Computed values

crystal  symmetry  system  theory  remark  result  experimental value
tetragonal SiS2  -  Si-site Sn, 1 in 16  rev-vdW-DF2  -  calculated largest spacing between adjacent energy levels near the Fermi level 2.769 eV; calculated energy gap between occupied and unoccupied states 2.769 eV  -
SnAu2F8  -  ultrathin sheet  HSE12s  -  calculated largest spacing between adjacent energy levels near the Fermi level 3.528 eV; calculated energy gap between occupied and unoccupied states 3.528 eV  -
MgCd2S2Se  Cm  neutral S vacancy (site 3 of 4), 36-atom cell  r2SCAN meta-GGA  -  calculated largest spacing between adjacent energy levels near the Fermi level 2.156 eV; calculated energy gap between occupied and unoccupied states 2.156 eV  -
MgZn4O5  Immm  Zn-site Ag (site 2 of 2), 1 in 20  LC-ωPBE  -  calculated largest spacing between adjacent energy levels near the Fermi level 7.115 eV; calculated energy gap between occupied and unoccupied states 7.115 eV; total spin magnetic moment of the cell 1 Bohr magnetons; largest on-site spin moment 0.586 Bohr magnetons  Zn0.8Mg0.2O (alloy, wurtzite, P63mc): optical gap 3.75 eV (film, 300 K, nominal composition, Mg fraction 0.1725 by EDX, Tauc plot of absorption)
SrCuNiF6  C2  neutral F vacancy (site 3 of 3), 27-atom cell  GGA-PBEsol  -  calculated largest spacing between adjacent energy levels near the Fermi level 0.848 eV; calculated energy gap between occupied and unoccupied states 0.000 eV  -
BiGaTeO6  P312  Ga-site Ge, 1 in 6  HSE06 hybrid DFT  -  calculated largest spacing between adjacent energy levels near the Fermi level 3.316 eV; calculated energy gap between occupied and unoccupied states 0.000 eV  undoped BiGaTeO6 (P312): band gap 3.49 eV (298 K, UV-vis diffuse reflectance)
zinc-blende AlP  -  Al-site Pd, 1 in 27  HSE06+SOC  doubtful  calculated largest spacing between adjacent energy levels near the Fermi level 0.751 eV; calculated energy gap between occupied and unoccupied states 0.751 eV; total spin magnetic moment of the cell 2.995 Bohr magnetons; largest on-site spin moment 0.820 Bohr magnetons  undoped AlP (F-43m): band gap 2.4 eV (300 K)
InGaAl3N5  Imm2  -  HSE06 hybrid DFT  -  calculated largest spacing between adjacent energy levels near the Fermi level 3.246 eV; calculated energy gap between occupied and unoccupied states 3.246 eV  -
ZnGa2S2Te2  P1  -  HSE06 hybrid DFT  -  calculated largest spacing between adjacent energy levels near the Fermi level 2.301 eV; calculated energy gap between occupied and unoccupied states 2.301 eV  -
InAl5Sb6  Cm  S substituting for Sb (site 6 of 6), 1 in 18  HSE06 hybrid DFT  -  calculated largest spacing between adjacent energy levels near the Fermi level 0.934 eV; calculated energy gap between occupied and unoccupied states 0.000 eV  -
Sb4Te3  R-3m  Te-site S (3-fold site), 8.33% S  B3LYP  doubtful  calculated largest spacing between adjacent energy levels near the Fermi level 0.612 eV; calculated energy gap between occupied and unoccupied states 0.612 eV  -
bridgmanite (MgSiO3)  -  Si-site Sn, 12.5% Sn  HSE06 hybrid DFT  -  calculated largest spacing between adjacent energy levels near the Fermi level 6.979 eV; calculated energy gap between occupied and unoccupied states 6.979 eV  undoped MgSiO3 (enstatite, Pbca): band gap 8.8 eV (300 K, normal-incidence specular reflectance)
MgGe2O5  C2/c  Al substituting for Ge (4-fold site), 1 in 8  GGA-PBEsol  -  calculated largest spacing between adjacent energy levels near the Fermi level 2.607 eV; calculated energy gap between occupied and unoccupied states 0.000 eV  -
ZrMo2O8  P-3m1  -  GW (G0W0 from r²SCAN)  -  calculated largest spacing between adjacent energy levels near the Fermi level 5.140 eV; calculated energy gap between occupied and unoccupied states 5.140 eV  -
MgCd5Se2Te4  P3m1  -  HSE06 hybrid DFT  -  calculated largest spacing between adjacent energy levels near the Fermi level 1.291 eV; calculated energy gap between occupied and unoccupied states 1.291 eV  -
ScAlO3 perovskite  Pnma  As substituting for O (site 1 of 2), 1 in 24  HSE06 hybrid DFT  -  calculated largest spacing between adjacent energy levels near the Fermi level 1.924 eV; calculated energy gap between occupied and unoccupied states 1.846 eV; total spin magnetic moment of the cell 1 Bohr magnetons; largest on-site spin moment 0.366 Bohr magnetons  -
EuFCl  P4/nmm  -  r²SCAN0  -  calculated largest spacing between adjacent energy levels near the Fermi level 3.665 eV; calculated energy gap between occupied and unoccupied states 3.665 eV; largest on-site spin moment 6.664 Bohr magnetons  -
GaAl5As3Sb3  Pm  neutral Sb vacancy (site 2 of 3), 24-atom cell  HSE06 hybrid DFT  -  calculated largest spacing between adjacent energy levels near the Fermi level 0.202 eV; calculated energy gap between occupied and unoccupied states 0.000 eV  -
trirutile Ta2VO6  -  vanadium-site Mo, 1 in 4  HSE06 hybrid DFT  not the ground state  calculated largest spacing between adjacent energy levels near the Fermi level 0.943 eV; calculated energy gap between occupied and unoccupied states 0.943 eV; total spin magnetic moment of the cell 11 Bohr magnetons; largest on-site spin moment 2.342 Bohr magnetons  -
Al4PAsSb2  Amm2  -  r2SCAN meta-GGA  -  calculated largest spacing between adjacent energy levels near the Fermi level 1.016 eV; calculated energy gap between occupied and unoccupied states 1.016 eV  -
chalcopyrite AgGaSe2  I-42d  -  revPBE0  -  calculated largest spacing between adjacent energy levels near the Fermi level 2.074 eV; calculated energy gap between occupied and unoccupied states 2.074 eV  band gap 1.7 eV (optical absorption edge)
Tl2Au4S3  Pmmn  neutral S interstitial, 36-atom cell  r²SCAN+D3(BJ)  -  calculated largest spacing between adjacent energy levels near the Fermi level 1.309 eV; calculated energy gap between occupied and unoccupied states 1.309 eV  undoped Tl2Au4S3 (phase not stated): band gap 1.63 eV (direct)
Cs4ClI3  Cmmm  Cs-site K (next to 1 Cl and 5 I), 1 in 16  GW (G0W0 from r²SCAN)  -  calculated largest spacing between adjacent energy levels near the Fermi level 6.050 eV; calculated energy gap between occupied and unoccupied states 6.050 eV  -
Zn4SSeTe2  R3m  neutral Te vacancy (site 2 of 2), 32-atom cell  vdW-DF3-opt1  -  calculated largest spacing between adjacent energy levels near the Fermi level 0.371 eV; calculated energy gap between occupied and unoccupied states 0.371 eV  -